Simulation summary

PBEsol predicts that monoclinic TaAl in #12 has a closest interatomic contact involving aluminum of 2.815 angstrom. AM05 predicts that tetragonal Ag₂SnBr₄Cl₂ in #139 has a volume per atom of 27.3 Å^3/atom. r²SCAN predicts that orthorhombic WMo₂VS₈ in #44 (remark: doubtful: it includes the strain energy of another functional's geometry) has a ΔEf of -0.98 eV per atom. PBEsol+U gives orthorhombic Pb₂HfTiSe₆ in #25 (remark: doubtful: it relaxed to a cell whose proportions differ from the given one's by over 8%) a conduction-band effective mass of 0.45 mₑ. MS2 predicts that monoclinic Ti₂AgAl₅ in #3 has a density of states N(E) averaged over approximately EF ± 0.2 eV of 0.595 states/eV per atom. PBE+D3(BJ) predicts that rhombohedral ZnSiN₂ in #160 has a volume per atom of 10.5 Å^3/atom. AM05 gives cubic La₂CoMnO₆ in #225 a maximum spin magnetic moment on a single atom of 2.886 μB. PBE predicts that hexagonal WN in #186 has a density of states N(E) averaged over approximately EF ± 0.2 eV of 0.669 states/eV per atom and a Fermi velocity averaged over the Fermi surface of 3.978 10⁵ m/s. WC gives CsCl-type TiFe (8 GPa) (remark: doubtful) a density of states N(E) averaged over approximately EF ± 0.2 eV of 0.283 states/eV per atom. PBEsol gives trigonal In₅AlP₅As in #156 (under uniaxial strain of +1.6% in the [11̄00] direction) a hole effective mass mh* harmonically averaged over directions of 0.126 mₑ, a strain energy per atom of 1.763 meV per atom and a uniaxial stress (tension positive) of 1.425 GPa. PBEsol predicts that tetragonal BaSrHfTiO₆ in #131 (constrained to the BaSrHfZrO₆ lattice) has a mean NN distance of 2.216 angstrom and an average distance from the Ti site to its 6 nearest neighbors of 2.035 angstrom. PBE gives trigonal Al₃AsSb₂ in #156 (under uniaxial strain of -1.5% in the [112̄0] direction) a strain energy per atom of 1.697 meV per atom and a uniaxial stress (tension positive) of -1.286 GPa. PET-OMat-S (machine-learned potential) predicts that rhombohedral Nb₄CrCN₄ in #160 has a lowest optical phonon frequency at Γ (imaginary shown as negative) of 83.37 cm^-1. MACE-MPA-0 (machine-learned potential) predicts that hexagonal Pd₆SnGeSi in #174 has a volume per atom of 15.9 Å^3/atom. PBE predicts that triclinic Zn₄S₂SeTe in #1 (P1-type order, 58% pairs of dissimilar atoms) has a conduction-band effective mass of 0.12 mₑ. r²SCAN predicts that rhombohedral In₃Ga₂As₅ in #160 ((112̄0)-plane biaxial strain: +0.8%) has a lattice parameter c of 51.94 angstrom, a theoretical density of 5.381 g/cc, a mean NN distance of 2.537 angstrom, a shortest In–neighbor distance in the first coordination shell of 2.608 angstrom, a longest center-to-vertex distance in the In coordination polyhedron of 2.660 angstrom and a strain perpendicular to the (112̄0) plane of -0.497 %. PBE+rVV10L predicts that Ba3Zr3Sn2C2 in P-4m2 has a density of states N(E) averaged over approximately EF ± 0.2 eV of 0.623 states/eV per atom. MACE-MPA-0 (machine-learned potential) gives In2AlN3 in P-3m1 a volume per atom of 11.5 Å^3/atom. PBEsol gives cubic Ni in #225 a volume per atom of 10.4 Å^3/atom. Experimentally, it has a volume of 10.94 Å³/atom (diffraction). HSE03 predicts that rhombohedral La₂PbHfO₆ in #148 has a calculated Eg (direct) of 3.578 eV. SevenNet-0 (machine-learned potential) gives monoclinic PtNiGeSi in #6 a lowest optical phonon frequency at Γ (imaginary shown as negative) of 50.07 cm^-1. PBE+D3 predicts that 2H-SnS₂ has a bulk elastic modulus of 36 GPa. Measurements on it find a bulk modulus of 29 GPa (berndtite, single crystal, linear P-V fit to 5 GPa, static compression). SCAN gives trigonal Si₂CGe in #156 a ΔEf of 0.34 eV per atom. rev-vdW-DF2 gives tetragonal MgSnO₂ in #99 a unit cell dimension a of 3.868 angstrom, a lattice parameter c of 4.800 angstrom, a theoretical density of 4.045 g/cc and a mean NN distance of 2.056 angstrom.